compound, symmetry, system, functional, remark, result, measured
Cs2ScTlCl6, Fm-3m, +0.8% biaxial strain in the (001) plane, LDA, -, electron band mass 1.28 m0, -
rock-salt TaC, Fm-3m, -, RPBE, -, electronic DOS in a window of about ±0.2 eV centered on the Fermi energy 0.319 states/eV per atom; average v_F 9.540 10⁵ m/s, -
SrInCrF6, P-31c, -, PBE+U, -, largest single-site spin moment (m_max) 2.910 μB, -
GaNbCGe, P3m1, -, MACE-MPA-0 (machine-learned potential), -, formation energy per atom 0.22 eV per atom, -
AgCuCoSn, F-43m, -, PBEsol, -, net magnetic moment μ 0.15 μ_B/atom, -
Fe2CoNi, Cmcm, -, PBE, -, electronic DOS in a window of about ±0.2 eV centered on the Fermi energy 0.865 states/eV per atom; spin polarization near the Fermi level -62.49 %; largest single-site spin moment (m_max) 2.675 μB, -
RbGaTe2, P63/mmc, -, MACE-MPA-0 (machine-learned potential), -, B_0 27 GPa, -
NbN, P63mc, -, LDA, -, N(E_F) 0.293 states/eV per atom; average v_F 3.146 10⁵ m/s, -
Mo4AlS8, F-43m, -, WC, doubtful: the smearing may have much effect on the result, net magnetic moment μ 0.06 μ_B/atom, -
O'3-NaNiO2, C2/m, -, PBEsol, -, electronic DOS in a window of about ±0.2 eV centered on the Fermi energy 0.247 states/eV per atom; average v_F 1.374 10⁵ m/s; spin polarization near the Fermi level 86.61 %; largest single-site spin moment (m_max) 0.701 μB, "ordered moment 1 μB (monoclinic Jahn-Teller distorted layered structure, powder, for Ni, neutron diffraction)"
CuNbO3, R-3c, -, SevenNet-l3i5+D3(BJ) (machine-learned potential), -, average volume per atom 11.2 A^3/atom, CuNbO3 (C2/m): volume 13.54 Å³/atom (diffraction)
Co3Ni4Cu3, P3m1, -, vdW-DF, -, net magnetic moment μ 0.66 μ_B/atom, -
ZrS2, Pca21, under uniaxial strain of +0.75% in the [100] direction, GFN1-xTB (tight binding), doubtful, electron band mass 2.78 m0, -
Zn3S2Te, P3m1, "biaxial ε_∥ = +2%, (0001) plane", PET-OMAD-S (machine-learned potential), -, total energy per atom referenced to zero strain 6.689 meV/atom; average in-plane stress (tensile positive) 2.323 GPa, -
NbSiC2, P63mc, -, PET-OMat-S (machine-learned potential), -, average volume per atom 12.5 A^3/atom, -
In3Al3PAs5, P3m1, -, LDA, -, formation energy per atom -0.32 eV per atom, -
3R-MoS2, -, -, GFN1-xTB (tight binding), doubtful: it relaxed to a cell whose proportions differ from the given one's by over 8%, electron band mass 0.80 m0, "MoS2 (P63/mmc): electron mass 0.85 m_e (approximate, electron-doped surface layer, density of order 1e13 cm-2, ARPES)"
L12 Fe3Ni, -, -, PBEsol, doubtful, net magnetic moment μ 1.86 μ_B/atom, -
ScAlN2, P4/mmm, -1% uniaxial strain along [100], RPBE, without LO-TO splitting, highest phonon wavenumber at q = 0 (without LO–TO splitting) 600 1/cm, -
BiSbSeTe2, -, atomically thin sheet, PBE, -, calculated E_g (direct) 1.071 eV, -
B1 ScN, -, "biaxial ε_∥ = +2.4%, (001) plane", SCAN, -, average volume per atom 11.8 A^3/atom, unstrained ScN (Fm-3m): volume 10.94 Å³/atom (diffraction)
Pb2InTaO6, P4/mmm, -, LDA, doubtful, electron band mass 0.43 m0, -
InSe, Pnnm, initial symmetry Pnnm, PBEsol, -, lattice parameter a 4.421 Å; length of lattice vector b 11.09 Å; c lattice constant 4.131 Å; ρ_calc 6.354 g/cm³; ⟨d_NN⟩ 2.646 Å; minimum nearest-neighbour distance for In 2.646 Å, InSe (phase not stated): density 5.55 g/cm³
Ag2CoSn, Fm-3m, -, MACE-MPA-0 (machine-learned potential), -, average volume per atom 17.4 A^3/atom, -